Calculated properties

We ran PET-OMAD-S+D3(BJ) (machine-learned potential) on ordered Mg₀.₂₅Cd₀.₂₅Hg₀.₅Se [I4̄2m] (remark: without LO-TO splitting) and found that its top optical phonon is 288 cm-1.
When Mg2Hg3Te5 [I-4m2] is calculated with SevenNet-l3i5 (machine-learned potential) (remark: without LO-TO splitting), the top optical phonon is 234 cm-1.
We ran r2SCAN on GeN₂Na₂ [I4/mmm] (remark: without LO-TO splitting) and found that its top optical phonon is 979 cm-1.
When AgAuO₄Sr₂ [C2/m] (biaxially strained by +0.5% in the (100) plane) is calculated with PBEsol (remark: without LO-TO splitting), the top optical phonon is 555 cm-1.
When Rb4SSe [P4/mmm] is calculated with r2SCAN (remark: without LO-TO splitting), the top optical phonon is 159 cm-1.
When rhombohedral IKO₃ [R3m] is calculated with LDA (remark: without LO-TO splitting), the top optical phonon is 587 cm-1.
When LaNiBi [F-43m] (+3.6% shear strain between [001] and [110]) is calculated with HSE06 (remark: without LO-TO splitting), the top optical phonon is 141 cm-1.
When InN [F4̄3m] (biaxially strained by +2.4% in the (001) plane) is calculated with PBEsol (remark: without LO-TO splitting), the top optical phonon is 448 cm-1. Measurements on InN (F-43m) find a highest zone-centre phonon of 457 cm⁻¹ (film, Raman scattering).
We ran r2SCAN on Ga₂ZnZr [P4/mmm] (P = 1.5 GPa) (remark: without LO-TO splitting) and found that its top optical phonon is 248 cm-1.
When C₃Mo₄V₂ [P31m] is calculated with PBEsol (remark: without LO-TO splitting), the top optical phonon is 717 cm-1.
We ran r2SCAN+D3(BJ) on AlAuSSe [Pm] (remark: without LO-TO splitting) and found that its top optical phonon is 483 cm-1.
When Pd3CuNi2In6 [R-3] (on the lattice of Pd3CuAu2In6) is calculated with r2SCAN (remark: without LO-TO splitting), the top optical phonon is 176 cm-1.
We ran r2SCAN on 2H-Au (-1% strain applied along the [112̄0] axis) (remark: without LO-TO splitting) and found that its top optical phonon is 134 cm-1.
When Cd₂MgO₃ [P3̄m1] (biaxially strained by +0.75% in the (0001) plane) is calculated with PBEsol (remark: without LO-TO splitting), the top optical phonon is 490 cm-1.
When Sc2RuNi [P4/mmm] is calculated with PET-OMat-S (machine-learned potential) (remark: without LO-TO splitting), the top optical phonon is 300 cm-1.
When TlInCl2F4 [C2/m] is calculated with r2SCAN+D3(BJ)-ATM (remark: without LO-TO splitting), the top optical phonon is 480 cm-1.